compound, symmetry, case, method, remark, result, observed
SbAlB2P4, "Pm, #6", -, HSE06, doubtful: it includes the strain energy of another functional's geometry, formation energy 0.09 eV/atom, -
Ba3NiO4, R-3c, -1.2% uniaxial strain along [11-20], r2SCAN, -, magnetic moment 0.25 μB/atom, -
SrZn3O4, "Pm-3m, #221", -, MACE-MPA-0 (machine-learned potential), -, lowest optical phonon at the zone centre (negative if imaginary) -173.0 cm⁻¹, -
MnGaSn, "I4mm, #107", "biaxial ε∥ = +1.5%, (001) plane", PBEsol, -, "density of states within about 0.4 eV of the Fermi level 0.662 states/eV per atom; highest zone-centre vibration of the computed cell 208.7 cm⁻¹; largest spin moment on one atom 2.676 μB; energy relative to the unstrained cell 2.910 meV/atom; mean in-plane stress, positive in tension 1.821 GPa", -
L12 Pd3Sn, "Pm-3m, #221", -, PBEsol, -, shear modulus (Hill average) 67.00 GPa; Young's modulus (Hill average) 178.7 GPa; elastic constant C11 245.6 GPa; elastic constant C12 146.0 GPa; elastic constant C44 81.69 GPa; highest zone-centre vibration of the computed cell 214.3 cm⁻¹, -
MgDyAlPb2, "P3m1, #156", -, HSE06, -, density of states within about 0.2 eV of the Fermi level 0.799 states/eV per atom; spin polarisation near the Fermi level -69.83 %; largest spin moment on one atom 4.401 μB, -
Sr2PtO4, "Cmmm, #65", -, MACE-MPA-0 (machine-learned potential), without LO-TO splitting, highest zone-center phonon 495 cm-1, -
MgCuNiAl, "F-43m, #216", lattice parameters set to MgPtNiAl values, r2SCAN, -, mean distance to the nearest neighbour 2.614 Å; mean distance from the Cu site to its 8 nearest neighbours 2.614 Å, -
SrGe2, I41/amd, -, LDA, -, density of states within about 0.2 eV of the Fermi level 0.352 states/eV per atom, -
Cd5S4Se, Cm, -, HSE06, -, shortest distance from S to its first shell of neighbours 2.546 Å; longest distance from S to its first shell of neighbours 2.556 Å, -
ordered KAgSe0.5Te0.5, "P-6m2, #187", -, PET-OMAD-S (machine-learned potential), -, volume 28.9 Å³/atom, -
HfZr2, "P6/mmm, #191", -, SevenNet-0 (machine-learned potential), without LO-TO splitting, highest zone-center phonon 109 cm-1, -
Sc6RuP2, "P-62m, #189", -, HSE06, -, volume 19.3 Å³/atom, -
Ti2ZnN, P63/mmc, "+2% biaxial strain in the (0001) plane, other dimensions held", PET-MAD-S 1.6 (machine-learned potential), without LO-TO splitting, highest zone-center phonon 583 cm-1, -
ordered GeS0.5SeTe0.5, "P3m1, #156", -, r2SCAN+rVV10, -, volume 23.4 Å³/atom, -
MgCd5S3Se3, "P3m1, #156", -, HSE06, -, volume 26.7 Å³/atom, -
Ti3RuNiCu, "P4mm, #99", -, AM05, -, density of states within about 0.4 eV of the Fermi level 1.072 states/eV per atom, -
In3Al2P4Sb, R3m, +3% biaxial strain in the (0001) plane, PET-OMAD-S (machine-learned potential), -, lowest optical phonon at the zone centre (negative if imaginary) 33.56 cm⁻¹, -
HfTaNbC3, "P3m1, #156", "biaxial ε∥ = +2.4%, (11-20) plane", vdW-DF, -, density of states within about 0.2 eV of the Fermi level 0.302 states/eV per atom, -
TaRuRhCu, "Pmmm, #47", -, HSE06, -, calculated band gap 0.00 eV, -
CrFeCoSn, "F-43m, #216", -, PET-OMat-S (machine-learned potential), -, bulk modulus 127 GPa, -
ScMnAsO, P4/nmm, -, rVV10, -, magnetic moment 0.39 μB/atom, -
LaNiAl4Ge2, "R-3m, #166", "biaxial ε∥ = +2%, (0001) plane", r2SCAN, -, "density of states within about 0.2 eV of the Fermi level 0.217 states/eV per atom; energy relative to the unstrained cell 9.253 meV/atom; mean in-plane stress, positive in tension 3.692 GPa", -
Ca2MgS3, "P-3m1, #164", -, PET-MAD-S 1.6 (machine-learned potential), -, formation energy -2.21 eV/atom, -
ordered Mg0.5Cd0.5SiAs2, "I-4, #82", -, r2SCAN, -, bulk modulus 68 GPa, -
Sr2AgSn3, Cm, -, r2SCAN, -, volume 29.0 Å³/atom, -
hexagonal lanthanum oxide, -, uniaxially strained by -1.5% along [1-100], mBEEF, -, volume 16.4 Å³/atom, unstrained La2O3 (Ia-3): volume = 18.62 Å³/atom (diffraction)
Au2CS3, "P21/m, #11", -, rVV10, doubtful: the gap is so narrow that the bands may be crossed or inverted, calculated band gap 0.11 eV, -
ordered Mg0.75Zn0.25O, "Cmmm, #65", "biaxial ε∥ = +2%, (001) plane", LDA, -, volume 9.5 Å³/atom, -
KH4WNS4, "I-4, #82", -, LDA, -, volume 18.0 Å³/atom, -
AgCuAl2S4, "I-42m, #121", -, PBEsol, -, formation energy -0.77 eV/atom, -
SrMoSe4, "I41/a, #88", -, LDA+U, without LO-TO splitting, highest zone-center phonon 352 cm-1, -